DFT (PBE) gives CsInHf2O6 [#123] a lattice constant a of 4.176 Å, a c of 8.183 Å, a density of 8.151 g/cm^3, a mean nearest-neighbor separation of 2.213 Å, a shortest O–neighbor distance in the first coordination shell of 1.981 Å and a maximum first-shell bond length around oxygen of 2.111 Å.

DFT (r2SCAN) gives ordered Hf0.2Zr0.8O2 [#87] ((100) biaxial strain, ε = +1%) an average volume per atom of 11.1 Å^3/atom.

optB88-vdW gives ordered CuIn0.25Ga0.75O2 [#164] ((10-10) biaxial strain, ε = +1%) a calculated minimum direct energy gap of 1.120 eV.

DFT (PBEsol) gives PdTiSi2 [Pmn21] a density of 5.774 g/cm^3, a mean nearest-neighbor separation of 2.519 Å, a lattice constant a of 3.451 Å, a lattice parameter b of 5.515 Å, a c of 6.360 Å and an average distance from the Ti site to its 10 nearest neighbors of 2.703 Å.

DFT (PBEsol) gives β-trisilicon tetranitride ((0001) plane strained biaxially by -2.4%, remaining dimensions unchanged) a calculated minimum direct energy gap of 4.283 eV. When unstrained Si3N4 (c (cubic), Fd-3m) is measured, the band gap is 4.8 eV.

MACE-MPA-0+D3(BJ) (machine-learned potential) predicts that wurtzite CdSe [P63mc] has a shear modulus (VRH average) of 11.58 GPa, a Young's modulus E in the Hill approximation of 31.96 GPa, an elastic constant C11 of 59.67 GPa, an elastic constant C12 of 39.04 GPa, an elastic constant C13 of 31.31 GPa and an elastic constant C33 of 75.14 GPa. When it is measured, the shear modulus is 15.3 GPa, the Young's modulus is 42 GPa, the C11 is 74.6 GPa, the C12 is 45.2 GPa (hexagonal, single crystal, constant electric field), the C13 is 38.9 GPa and the C33 is 83.6 GPa (hexagonal, single crystal, constant electric field).

DFT (LDA) predicts that Cd2Be3S4Te [#160] has a D(E) averaged from about 0.2 eV below to about 0.2 eV above EF of 0.105 states/eV per atom.

DFT (PBEsol) predicts that Ba2Ag2PBi [#187] has a shear modulus (VRH average) of 25.66 GPa, a Young's modulus E in the Hill approximation of 65.12 GPa, an elastic constant C11 of 99.86 GPa, an elastic constant C12 of 47.72 GPa, an elastic constant C13 of 25.18 GPa and an elastic constant C33 of 55.58 GPa.